Computed values

ordered BaZr$_{0.5}$Ti$_{0.5}$O$_{3}$ (Fm$\bar{3}$m, #225)
functional: r²SCAN
remark: doubtful: it includes the strain energy of another functional's geometry
E$_{f}$: -3.52 eV atom⁻¹

Ga$_{6}$AlScO$_{12}$ (P1, #1), +1.5% (001) biaxial strain, out-of-plane dimension fixed
functional: HSE06
calculated minimum direct band gap: 4.136 eV

NbTi (Cmmm, #65), +2% (010) biaxial strain
functional: GGA-PBE
D(E) averaged from about 0.2 eV below to about 0.2 eV above E$_{F}$: 1.801 states/eV per atom
Fermi-surface average of v$_{F}$: 3.454 10⁵ m/s
strain energy: 6.236 meV per atom
mean in-plane stress (negative in compression): 3.033 GPa

cubic perovskite ZrSrO$_{3}$
functional: LAK
G$_{H}$: 95.25 GPa
modulus of elasticity (Hill average): 239.2 GPa
elastic stiffness c11: 330.0 GPa
elastic stiffness c12: 79.49 GPa
elastic stiffness c44: 79.21 GPa
expt.: ZrSrO3 (perovskite, Pnma): Young's modulus = 170 GPa

AlB$_{4}$As$_{5}$ (R3m, #160)
functional: PET-MAD-S 1.6 (machine-learned potential)
G$_{H}$: 87.87 GPa
modulus of elasticity (Hill average): 207.7 GPa
elastic stiffness c11: 224.7 GPa
elastic stiffness c12: 39.41 GPa
elastic stiffness c13: 43.54 GPa
elastic stiffness c33: 282.9 GPa

MoW$_{2}$Te$_{2}$SSe$_{3}$, atomically thin sheet, both in-plane lattice constants changed by -0.75%
functional: HSE06@PBE
calculated minimum direct band gap: 1.932 eV

BN (P$\bar{6}$m2, #187), +3% (0001) biaxial strain
functional: r²SCAN+rVV10
strain energy: 51.33 meV per atom
mean in-plane stress (negative in compression): 29.66 GPa

Sb2S3 (C2/m), -4.5% uniaxial strain along [100]
functional: revPBE+D3(BJ)
remark: doubtful: the k-points may have missed a band edge, or a crossing of bands
electron effective mass m*: 0.16 m_0

CrPdO$_{2}$ (C2/m, #12), under uniaxial strain of +3% in the [010] direction, other dimensions fixed
functional: HSE03
calculated energy band gap: 0.00 eV
expt.: unstrained CrPdO2 (delafossite, paramagnetic, R-3m): band gap = 0 eV (metallic, no gap)

pyrophanite (TiMnO$_{3}$) (R$\bar{3}$, #148), -1% strain applied along the [0001] axis
functional: MACE-MPA-0 (machine-learned potential)
mean atomic volume: 11.4 A^3/atom
expt.: unstrained TiMnO3 (R-3): volume = 10.89 Å³/atom (diffraction)

Zr2Nb2WC5 (R-3m)
functional: GGA-PBE
D(E) averaged from about 0.2 eV below to about 0.2 eV above E$_{F}$: 0.318 states/eV per atom

CdO (Fm-3m)
functional: TPSS
remark: without LO-TO splitting
highest-frequency Γ mode without LO–TO splitting: 262 cm⁻¹
expt.: highest zone-centre phonon = 262 cm⁻¹ (rocksalt, infrared measurements)

Ni$_{4}$YLuSi$_{4}$ (C2/m, #12), +0.75% (001) biaxial strain
functional: SevenNet-l3i5 (machine-learned potential)
strain energy: 1.237 meV per atom
mean in-plane stress (negative in compression): 1.775 GPa

Al$_{2}$RhLi (Fm$\bar{3}$m, #225)
functional: r²SCAN
mean atomic volume: 13.6 A^3/atom
expt.: volume = 13.35 Å³/atom (diffraction)

Zr2S3Se, sheet
functional: r²SCAN
remark: doubtful
E$_{vac}$ − E$_{VBM}$: 6.37 eV

zinc-blende AlP
functional: PBE+D3(BJ)
longitudinal wave speed c$_{L}$ in a polycrystal: 8.011 km s⁻¹
isotropic aggregate V$_{S}$: 4.535 km s⁻¹
Θ$_{D}$ (elastic): 550.6 K
expt.: Debye temperature = 687 K (300 K)